Simulation summary

Formula & Symmetry & Case & Method & Remark & Result & experimental value \\
\hline
Cu2ScAlO4 & P-3m1 & - & DFT-PBEsol & without LO-TO splitting & highest optical phonon frequency at Γ 761 cm-1 & - \\
rhombohedral BaZnSe₂ & R3̄m & at p = 6 GPa & DFT-PBE & - & lattice constant a 4.130 Å; unit cell dimension c 20.05 Å; density 6.066 g/cc; nearest-neighbor distance averaged over all atoms 2.821 Å; mean bond length between the Zn site and its 6 nearest neighbours 2.715 Å & - \\
orthorhombic SnSi₂O₆ & C222 & - & DFT-PBEsol & - & average electron effective mass 0.62 mₑ & - \\
L21 AuAgZn₂ & - & - & DFT-PBE & - & elastic constant C44 52.13 GPa; VRH Poisson's ratio 0.402 & - \\
Ni2CuSn & Amm2 & - & DFT-PBE & - & calculated bandgap 0.00 eV & - \\
TaVO5 & P21/m & - & DFT-PBE & - & average electron effective mass 2.38 mₑ & - \\
CaAg & Cmcm & - & DFT-PBEsol & - & V/N 25.4 A^3/atom & volume = 27.22 Å³/atom (diffraction) \\
orthorhombic MgAg₂ & Immm & - & DFT (LDA) & - & V/N 16.6 A^3/atom & - \\
cubic lead nickel tungstate & Fm3̄m & ε_[001] = -2%, uniaxial & DFT (r2SCAN) & - & V/N 12.5 A^3/atom & - \\
La3Ge7 & Cmmm & - & DFT-PBE & - & calculated bandgap 0.00 eV & - \\
hexagonal W₂MoReS₈ & P6̄m2 & at p = 2 GPa & DFT (LDA) & - & calculated bandgap 0.00 eV & - \\
trigonal In₂GaAl₃As₆ & P3m1 & - & DFT-PBE & - & lattice constant a 4.145 Å; unit cell dimension c 20.52 Å; density 4.512 g/cc; nearest-neighbor distance averaged over all atoms 2.513 Å & - \\
tetragonal AuPd & P4/mmm & using the AuCu cell parameters & WC & doubtful & ⟨v_F⟩ 4.841 10⁵ m/s & - \\
hexagonal Ta₅HfN₆ & P6̄2m & - & optB86b-vdW & doubtful: it includes the strain energy of another functional's geometry & formation energy per atom -1.43 eV per atom & - \\
Co3Pd & P-6m2 & - & EAM (force field) & - & elastic constant C44 52.92 GPa; VRH Poisson's ratio 0.355; isotropic aggregate V_P 5.133 km/s; aggregate shear-wave velocity V_S 2.431 km/s; Θ_D (elastic) 353.6 K & - \\
monoclinic WMo₂VTe₈ & Pm & under biaxial strain of -0.5% in the (001) plane & PBE+D3(BJ) & - & V/N 23.7 A^3/atom & - \\
CuZr & Pm-3m & -0.5% uniaxial strain along [110] & PBE+rVV10L & - & calculated bandgap 0.00 eV & - \\
Sr2ZrTiO6 & Fm-3m & +1% uniaxial strain along [111] & rigid-ion Morse (force field) & - & V/N 13.2 A^3/atom & - \\
cubic In₄PN₃ & P4̄3m & - & DFT-PBE & - & lowest zone-center optical phonon frequency (negative if imaginary) 93.78 cm-1 & - \\
tetragonal BaMnSb₂ & I4/mmm & under biaxial strain of +3% in the (001) plane & hybrid DFT (HSE06) & - & maximum local spin moment 4.265 Bohr magnetons & BaMnSb2 (I4/mmm): ordered moment = 3.95 μB (for Mn, at 4 K, by neutron diffraction, on a single crystal) \\
SnPbSe₂ & - & nanosheet & DFT-PBEsol & doubtful & ionization potential (IP) 4.17 eV & - \\
orthorhombic Nb₃Mo₃Al₂ & Pmm2 & ε_[100] = -0.8%, uniaxial & DFT (r2SCAN) & - & lattice constant a 5.018 Å; cell parameter along the b axis 5.079 Å; unit cell dimension c 5.065 Å; density 7.982 g/cc; nearest-neighbor distance averaged over all atoms 2.583 Å; distance from aluminum to the closest atom in its first coordination shell 2.805 Å & - \\
cubic Fe₇Co & Im3̄m & under biaxial strain of -2% in the (001) plane & DFT-PBEsol & - & net magnetization 2.18 μ_B/atom & - \\
cubic KSrZrBiO₆ & F4̄3m & - & DFT-PBEsol & - & calculated minimum vertical band gap 1.237 eV & - \\
Ca6ZnCoTi2O12 & R32 & - & DFT-PBE & - & net magnetization 0.14 μ_B/atom & - \\
orthorhombic barium monosilicide & Cmcm & - & PET-OMat-S (machine-learned potential) & - & lowest zone-center optical phonon frequency (negative if imaginary) 72.41 cm-1 & - \\
platinum ditelluride & - & nanosheet & DFT-PBEsol & - & ionization potential (IP) 4.80 eV & - \\
cubic GeOSe & P2₁3 & using the ZrOSe cell parameters & DFT-PBEsol & - & nearest-neighbor distance averaged over all atoms 2.208 Å; mean bond length between the Ge site and its 3 nearest neighbours 2.086 Å & - \\
cubic Li₃NbS₄ & P4̄3m & - & PET-OMat-S (machine-learned potential) & - & formation energy per atom -1.15 eV per atom & - \\
delta-TiCu & P4/mmm & ε_[100] = +3.6%, uniaxial & DFT-PBEsol & - & calculated bandgap 0.00 eV & - \\
trigonal Zn₃S₂Se & P3m1 & - & GW (G0W0@LDA) & - & calculated minimum vertical band gap 2.352 eV & - \\
open-framework Si (Si24) & Cmcm & -2.25% biaxial strain in the (001) plane & DFT-PBE & - & distance from Si to its farthest first-shell neighbor 2.393 Å; (001) out-of-plane strain 1.330 % & - \\